Simulation summary

r2SCAN meta-GGA predicts that orthorhombic LaBS3 in Pna21 has a theoretical density of 3.83 g/cc, an E_compound − E_competing phases of -48 meV atom⁻¹ and a cohesive energy Ec of 5.35 eV/atom.

G₀W₀@r2SCAN (with r2SCAN's spin-orbit coupling added) predicts that tetragonal TlAlTe2 in I4/mcm has a theoretical lowest direct G₀W₀ quasiparticle gap including SOC of 1.22 eV and a theoretical difference between the direct and fundamental band gaps (G0W0+SOC) of 0.00 eV.

r2SCAN+rVV10 gives hexagonal Na3Te2I in P63/mmc a total magnetic moment per atom of 0.0 μ_B/atom.

Boltzmann equation in the hybrid HSE06 gives TaBO4 in I41/amd (temperature: 300, grain: 20) an average lattice thermal conductivity at 300 K from the Boltzmann transport equation (HSE06) of 48.44 W/(m K), a phonon thermal conductivity κph in the direction where it is lowest, from the Boltzmann equation with HSE06 at 300 K of 44.71 W/(m K), a HSE06 Boltzmann-transport lattice thermal conductivity anisotropy (highest/lowest direction) at 300 K of 1.25, a mean ratio of phonon linewidth to phonon frequency at 300 K from the Boltzmann equation with HSE06 force constants of 0.62 %, a relative coherence contribution to the lattice thermal conductivity at 300 K (BTE, HSE06) of 0.94 % and an average lattice thermal conductivity at 300 K for a grain size of 20 nm (HSE06) of 9.3 W/(m K).

r2SCAN meta-GGA gives orthorhombic MgBe2S3 in Imm2 (temperature: 300, grain: 20) a κL along the highest-κ direction at 300 K (r2SCAN, BTE) of 39.85 W/(m K), an average lattice thermal conductivity κL at 300 K without isotope scattering (Boltzmann transport equation, r2SCAN) of 33.42 W/(m K), a relative weight of four-phonon processes in the scattering of heat-conducting phonons at 300 K (r2SCAN Boltzmann transport) of 4.8 %, a thermal-conductivity-weighted median phonon mean free path at 300 K from r2SCAN BTE calculations of 98.6 nm, a κL along a at 300 K (BTE, r2SCAN) of 39.85 W/(m K) and a BTE-calculated b-direction phonon thermal conductivity κph at 300 K in r2SCAN of 27.09 W/(m K).

r2SCAN+rVV10 gives rhombohedral In2SnMoS2 in R-3m an E_form of -0.5 eV/atom.

r2SCAN meta-GGA predicts that the (001) orthorhombic Nb5ReNi2B6 surface in Amm2 (nonmagnetic calculation) has an E_surf of 3.2 J/m^2.

r2SCAN+rVV10 predicts that monoclinic Cs3AsTe3 in P21/c has a G of 7 GPa and a modulus of elasticity of 17 GPa.

r2SCAN meta-GGA gives orthorhombic Y5Ge6 in Cmmm an avg. imaginary dielectric constant from band-to-band transitions (800–2500 nm) of 28.8, an average C_abs/V of a small sphere in water (λ = 700–1350 nm) of 5.8 μm² per μm³ and an average C_abs/V of a small sphere in water (λ = 400–700 nm) of 13.7 μm² per μm³.

HSE06+D3 predicts that SnSbSe2F in P21/m has a total magnetic moment per atom of 0.0 μ_B/atom.

r2SCAN meta-GGA predicts that the (10-10) trigonal LuYCo4 surface in P-3m1 has an electron work function of 3.1 eV.

HSE06 hybrid DFT predicts that rhombohedral Cs4Ge4O6SeS3 in R3m has a V/N of 31 Å^3/atom.

r2SCAN meta-GGA predicts that L21 Ru2TiSi has a theoretical density of 8.72 g/cc, an E_compound − E_competing phases of -141 meV atom⁻¹ and a cohesive energy Ec of 6.45 eV/atom.

HSE06 hybrid DFT predicts that rhombohedral CaScTaNbO3N3 in R3 has a theoretical smallest direct gap of 3.35 eV, a theoretical band-gap energy (incl. SOC) of 3.19 eV, a theoretical density of 6.20 g/cc and an E_compound − E_competing phases of 127 meV atom⁻¹.

GGA-PBEsol gives the (10-13) trigonal ScZr2N3 surface in P-3m1 an electron work function of 2.2 eV.

HSE06 hybrid DFT predicts that triclinic Ge7As7P24 in P-1 has a theoretical smallest direct gap of 0.69 eV and a theoretical band-gap energy (incl. SOC) of 0.66 eV.

HSE06 hybrid DFT gives monoclinic BaSnIr2O6 in C2/m a theoretical smallest direct gap of 3.08 eV.

In experiments on OsSi (P213), the volume is 13.22 Å³/atom (diffraction). r2SCAN+rVV10 gives cubic osmium monosilicide in F-43m a V/N of 19 Å^3/atom.

Ziman's formula (on r2SCAN's electron-phonon coupling, with PBEsol's spin-orbit correction) gives hexagonal osmium monoboride in P-6m2 (spin-orbit: if heavy) a phonon-limited TCR at 300 K (r2SCAN, including any SOC correction) of 0.419 % per K.

r2SCAN meta-GGA gives the (001) orthorhombic RbBa3O2 surface in Pmmn an E_surf of 0.1 J/m^2.

r2SCAN+rVV10 gives monoclinic GeAsTe3 in P21/m a K0 of 34 GPa.

r2SCAN meta-GGA gives MgZr3N4 in Pm-3m a theoretical density of 6.29 g/cc, an E_compound − E_competing phases of -19 meV atom⁻¹, a cohesive energy Ec of 6.55 eV/atom and a density of states at the Fermi level of 0.16 per eV per atom.

r2SCAN+rVV10 predicts that Bi17As2 in C2/m has a resistivity scaling figure of merit ρ0 × λ of 35.0 10⁻¹⁶ Ω m², a ρ0λ along the optimal transport axis of 27.9 10⁻¹⁶ Ω m², a product of bulk resistivity and mean free path along the least favourable axis of 47.1 10⁻¹⁶ Ω m² and a current spin polarisation (positive for majority spin) of 0.00 %.

r2SCAN+rVV10 predicts that Ag2HgZn2 in P4/mbm has a G of 32 GPa and a modulus of elasticity of 86 GPa.